First-principles data

We ran r2SCAN on orthorhombic ordered Zr0.25Ti0.75Si in Pmc2_1, no. 26 (Pmc21 order with 40% unlike pairs) and found that its formation energy per atom is -0.82 eV/atom. When rhombohedral sodium bismuth tetrafluoride (NaBiF4) in R-3m, no. 166 is calculated with r²SCAN+D3(BJ), the calculated energy band gap is 4.98 eV. We ran LDA on Ga3P2As in P3m1 and found that its formation energy per atom is -0.39 eV/atom. We ran SevenNet-0 (machine-learned potential) on CaHgOS in P63mc and found that its formation energy per atom is -1.41 eV/atom. We ran PBE on rhombohedral Ca2PI in R-3m, no. 166 (-1.2% uniaxial strain along [11-20]) and found that its lattice parameter a is 4.305 angstrom, its lattice constant c is 22.52 angstrom, its density is 3.305 g/cc, its average distance from each atom to its closest neighbor is 2.985 angstrom, its shortest center-to-vertex distance in the Ca coordination polyhedron is 2.847 angstrom and its longest Ca bond length in the first coordination shell is 2.863 angstrom. Experiment gives unstrained Ca2PI (R-3m) a = 4.31, c = 22.19 Å (diffraction). We ran PBEsol on tetragonal neodymium copper oxide (Nd2CuO4) in I4/mmm, no. 139 (+4.5% uniaxial strain along [100]) and found that its N(E) within ~0.2 eV of E_F is 1.636 states/eV per atom, its spin polarisation near the Fermi level is 95.22 %, its largest atomic spin magnetic moment is 2.721 Bohr magnetons, its strain energy is 14.03 meV per atom and its uniaxial stress σ (positive in tension) is 7.760 GPa. Experiment gives Nd2CuO4 (I4/mmm) an ordered moment of 1.3 μB (for Nd, roughly, at 0.4 K, by neutron scattering, on a single crystal). When rhombohedral Ta5W2C7 in R-3m, no. 166 (at 10 GPa) is calculated with PBE, the volume is 10.7 Å^3/atom. When orthorhombic PrVB2 in Pnma, no. 62 is calculated with PBE, the lattice parameter a is 5.597 angstrom, the unit-cell edge length b is 4.195 angstrom and the lattice constant c is 10.56 angstrom. We ran PBEsol on trigonal WMoCSi in P3m1, no. 156 (+1% biaxial strain in the (0001) plane) and found that its N(E) within ~0.2 eV of E_F is 0.343 states/eV per atom, its mean Fermi speed is 4.346 10⁵ m/s, its strain energy is 3.620 meV per atom and its average in-plane stress (tensile positive) is 4.805 GPa. When trigonal ordered KPbP0.5Sb0.5 in P3m1, no. 156 is calculated with rev-vdW-DF2, the elastic stiffness c13 is 14.30 GPa, the elastic stiffness c33 is 25.87 GPa, the elastic stiffness c44 is 13.82 GPa, the ν_H is 0.255, the longitudinal sound speed in the polycrystalline material is 2.733 km s⁻¹ and the transverse elastic wave velocity in the polycrystal is 1.568 km s⁻¹. We ran SevenNet-0+D3(BJ) (machine-learned potential) on monoclinic ZrSiN2O in Cc, no. 9 and found that its volume is 15.7 Å^3/atom. When orthorhombic CaTiAsI in Pmm2, no. 25 is calculated with PBEsol, the net magnetization is 0.50 μ_B/atom. We ran r2SCAN on orthorhombic anhydrous magnesium sulfate (MgSO4) in Cmcm, no. 63 (-1.5% uniaxial strain along [010]) and found that its directionally averaged hole effective mass (harmonic mean) is 2.074 m_e, its strain energy is 1.232 meV per atom and its uniaxial stress σ (positive in tension) is -1.964 GPa. We ran PBEsol on B1 lead monotelluride (+1% biaxial strain in the (001) plane, other dimensions held) (remark: without LO-TO splitting) and found that its highest Γ-point phonon frequency is 45 1/cm. Experimentally, unstrained PbTe (Fm-3m) has a highest zone-centre phonon of 31.69 cm⁻¹ (300 K, zone-centre TO phonon). We ran PBE on hexagonal MnPdGe in P-62m, no. 189 (spins ferromagnetic) and found that its lattice parameter a is 6.743 angstrom, its lattice constant c is 3.474 angstrom, its density is 8.521 g/cc and its average distance from each atom to its closest neighbor is 2.555 angstrom. In the lab, MnPdGe (P-62m) shows a = 6.645 Å. We ran LDA on trigonal LaAgOSe in P3m1, no. 156 and found that its volume is 22.3 Å^3/atom. When trigonal TaZrN2 in P3m1, no. 156 (at 6 GPa) is calculated with LDA, the N(E) within ~0.2 eV of E_F is 0.693 states/eV per atom and the mean Fermi speed is 3.030 10⁵ m/s. We ran r2SCAN on Ag2Cl3 in R-3c and found that its N(E) within ~0.2 eV of E_F is 0.976 states/eV per atom. We ran HSE06@PBE on WZ gallium monoarsenide (-2.4% uniaxial strain along [1-100], other dimensions held) and found that its calculated energy band gap is 1.18 eV. When GaAs (phase not stated) is measured, the band gap is 1.42 eV (approximate, undoped). When monoclinic Cs4TlF5 in C2/m, no. 12 is calculated with PBE, the calculated energy band gap is 4.41 eV. When trigonal lanthanum aluminum oxide (LaAlO3) in P3m1, no. 156 is calculated with LAK (remark: doubtful: it includes the strain energy of another functional's geometry), the formation energy per atom is -3.03 eV/atom. Measurements on LaAlO3 (perovskite, R-3c) find a formation enthalpy of -1801.6 kJ/mol (298 K). When RuNiGe2 in P4/mmm (+3% biaxial strain in the (001) plane) is calculated with SevenNet-0 (machine-learned potential), the strain energy is 5.362 meV per atom and the average in-plane stress (tensile positive) is 1.764 GPa. We ran LDA on monoclinic In5AlN6 in Cm, no. 8 (+2.25% uniaxial strain along [100]) and found that its volume is 14.5 Å^3/atom. We ran MACE-MPA-0 (machine-learned potential) on rhombohedral CaZrSb2 in R-3m, no. 166 and found that its Voigt–Reuss–Hill shear modulus is 31.57 GPa, its isotropic Young's modulus in the Voigt–Reuss–Hill (VRH) scheme is 78.46 GPa, its elastic stiffness c11 is 90.84 GPa, its elastic stiffness c12 is 20.13 GPa, its elastic stiffness c13 is 38.75 GPa and its elastic stiffness c33 is 80.72 GPa. We ran PET-OMat-S (machine-learned potential) on monoclinic YGaAl2N4 in Cm, no. 8 and found that its Voigt–Reuss–Hill shear modulus is 61.41 GPa, its isotropic Young's modulus in the Voigt–Reuss–Hill (VRH) scheme is 161.8 GPa, its ν_H is 0.317, its longitudinal sound speed in the polycrystalline material is 7.248 km s⁻¹, its transverse elastic wave velocity in the polycrystal is 3.750 km s⁻¹ and its Θ_D (elastic) is 534.7 K. When hexagonal GST-124 in R-3m, no. 166 (+3.6% shear strain between [11-20] and [1-100]) is calculated with PET-OMAD-S (machine-learned potential), the strain energy is 1.929 meV per atom and the σ_shear is 0.601 GPa. When Cr3Pb in Pm-3n is calculated with PBEsol (remark: doubtful), the formation energy per atom is 0.63 eV/atom. When ferroelectric lithium metaniobate in R3c, no. 161 (-3% uniaxial strain along [11-20], other dimensions held) is calculated with PBEsol, the directionally averaged hole effective mass (harmonic mean) is 1.739 m_e, the strain energy is 6.468 meV per atom and the uniaxial stress σ (positive in tension) is -6.468 GPa. We ran PBEsol on a nanosheet of ordered In0.75Ga0.25Se0.75S0.25 (remark: doubtful) and found that its electron affinity (EA) is 4.48 eV. We ran PBE on cubic lanthanum(III) oxide (La2O3) in Ia-3, no. 206 (on the lattice of Y2O3) and found that its average distance from each atom to its closest neighbor is 2.249 angstrom and its avg. NN distance at the La site (6 neighbors) is 2.298 angstrom. When orthorhombic FeCo3 in Pmm2, no. 25 (+0.5% biaxial strain in the (001) plane) is calculated with PBEsol, the net magnetization is 1.76 μ_B/atom. We ran HSE03 on a nanosheet of ordered W0.5Mo0.5Te2 (-1.2% biaxial strain in its plane) and found that its electron affinity (EA) is 3.46 eV.